Calculations on SeO2 (selenious anhydride) [#225] with MACE-MPA-0+D3(BJ) (machine-learned potential) yield a V/N of 11.3 Å3/atom. Experimentally, SeO2 (P42/mbc) has a volume of 14.65 Å³/atom (173 K, diffraction).
Calculations on AgGdMg2 [#139] (P = 1.5 GPa) with vdW-DF2 yield a V/N of 22.8 Å3/atom.